Calculated properties

2H-cuprous ferrite
functional: DFT (r2SCAN)
bulk modulus B: 160 GPa
experiment: CuFeO2 (R-3m): bulk modulus 148 GPa (powder, high-pressure X-ray diffraction)

epsilon-tantalum nitride (P-62m)
functional: DFT (r2SCAN)
rigidity modulus: 199 GPa
modulus of elasticity in tension: 497 GPa
experiment: Young's modulus 575.65 GPa (ε, 293 K)

orthorhombic BaCaMgAs2 (Cmc21)
functional: r²SCAN+rVV10
rigidity modulus: 30 GPa
modulus of elasticity in tension: 75 GPa

K3I2Br (P-3m1)
functional: AFQMC on cohesion (with the RPA's size correction)
E_coh (AFQMC): 2.96 eV atom⁻¹
ratio of the correlation contribution to the total cohesive energy: 26 %

CsNbB2O6 (Pmn21)
functional: hybrid DFT (HSE06)
calculated E_g: 5.09 eV

rhombohedral Ba3Sr2Cl10 (R-3m)
functional: a fit to the RPA's screening (on r²SCAN's bands)
reciprocal screening length: 1.27 Å⁻¹

monoclinic KGdCuO3 (C2/m)
functional: r²SCAN linear response
Curie-Weiss temperature from linear response: -14 K
mean-field T_N from linear-response exchange constants: 458 K

NiAs2 (C2/c)
functional: hybrid DFT (HSE06)
cell volume per atom: 17.6 Å^3/atom
experiment: NiAs2 (Pnnm): volume 16.29 Å³/atom (diffraction)

trigonal Li4MgGe (P-3m1)
functional: DFT (r2SCAN)
cell volume per atom: 17.4 Å^3/atom

tetragonal RuIn3 (P42/mnm), (111) face
functional: DFT (r2SCAN)
surface energy γ: 1.08 J m⁻²

monoclinic Ta2V3C4 (C2/m)
functional: DFT (r2SCAN)
bulk modulus B: 265 GPa

CaC2-type barium peroxide
functional: DFT (r2SCAN)
cell volume per atom: 16.6 Å^3/atom
experiment: volume 16.33 Å³/atom (diffraction)